When ScTa3Fe7Ni (P3m1) is calculated with r2SCAN, the volume is 14 Å³ per atom. We ran r2SCAN on AgFe2Ge (No. 143) and found that its volume is 14 Å³ per atom. When chromium(III) selenide (No. 167) is calculated with r2SCAN+rVV10, the volume is 20 Å³ per atom. Experiment gives Cr2Se3 (R-3) a volume of 19.49 Å³/atom (diffraction). When Sc4ZrN2 (P63/mmc) is calculated with r2SCAN, the volume is 17 Å³ per atom. We ran r2SCAN on Au2Si3Bi (No. 63) and found that its volume is 22 Å³ per atom. When ferroferric oxide (No. 10) is calculated with r2SCAN+U, the volume is 11 Å³ per atom. As measured, Fe3O4 (Fd-3m) has a volume of 10.51 Å³/atom (14 K, diffraction). When CsTaS4 (P-1) is calculated with HSE06, the volume is 35 Å³ per atom. When Mg5CBi2 (No. 12) is calculated with r2SCAN+rVV10, the volume is 21 Å³ per atom. When OsBaO3 (No. 194) is calculated with r2SCAN, the volume is 14 Å³ per atom. We ran r2SCAN+rVV10 on Sn2GeAs4 (No. 148) and found that its volume is 24 Å³ per atom. We ran r2SCAN+rVV10 on manganese(II) thiocyanate (No. 12) and found that its volume is 17 Å³ per atom. In experiments on it, the volume is 18.02 Å³/atom (2 K, diffraction). We ran r2SCAN on Ti2Co3YN4 (No. 12) and found that its volume is 11 Å³ per atom. When RuCrLaSrO6 (No. 13) is calculated with r2SCAN, the volume is 12 Å³ per atom. When AlMnLaO4 (No. 14) is calculated with r2SCAN+U, the volume is 14 Å³ per atom. We ran r2SCAN on NiFeCaP2 (No. 119) and found that its volume is 15 Å³ per atom. We ran r2SCAN on CrScCAs (No. 186) and found that its volume is 14 Å³ per atom. We ran r2SCAN on lacunar spinel GeV4S8 and found that its volume is 18 Å³ per atom. We ran r2SCAN+rVV10 on Cd2Ga3P3Se2 (P21) and found that its volume is 23 Å³ per atom. We ran r2SCAN+rVV10 on CPN3 (No. 194) and found that its volume is 13 Å³ per atom. We ran r2SCAN on ZnY2GeO6 (No. 29) and found that its volume is 13 Å³ per atom. When LiSc4AlO8 (F-43m) (no spin) is calculated with r2SCAN+U, the volume is 12 Å³ per atom. We ran r2SCAN+U+rVV10 on Sn2VO5 (Pc) and found that its volume is 12 Å³ per atom. We ran r2SCAN+rVV10 on Bi6SrRb (No. 225) and found that its volume is 32 Å³ per atom. We ran r2SCAN on ScYF6 (No. 225) and found that its volume is 18 Å³ per atom. When silicon monoselenide (No. 2) is calculated with r2SCAN+rVV10, the volume is 25 Å³ per atom. We ran r2SCAN on V3Ge2 (No. 127) (spin-restricted) and found that its volume is 14 Å³ per atom. When Sn2NbTe6 (Pm) is calculated with r2SCAN+rVV10, the volume is 31 Å³ per atom. When WSc (No. 129) is calculated with r2SCAN, the volume is 20 Å³ per atom. When Mg4SrO5 (No. 11) is calculated with r2SCAN, the volume is 12 Å³ per atom. When BiAgCs2 (No. 63) is calculated with r2SCAN, the volume is 44 Å³ per atom. When Fe8ScLuB2 (No. 191) is calculated with r2SCAN, the volume is 13 Å³ per atom. When ReCN (No. 164) is calculated with r2SCAN, the volume is 9 Å³ per atom.